Calculations on V4Au2CN (P-3m1) with r²SCAN+SOC yield a mean atomic volume of 12.2 Å3/atom.

With DFT-LDA, we obtain for B2 CoGa (+2% strain applied along the [001] axis) a mean atomic volume of 11.1 Å3/atom. In experiments on unstrained CoGa (Pm-3m), the volume is 11.92 Å³/atom (diffraction).

With r2SCAN meta-GGA, we obtain for Ga<sub>2</sub>S<sub>2</sub>Te (I4<sub>1</sub>md, no. 109) a mean atomic volume of 26.1 Å3/atom.

Calculations on MgYZn<sub>2</sub>Al (I-4m2, no. 119) with OFR2 yield a mean atomic volume of 19.1 Å3/atom.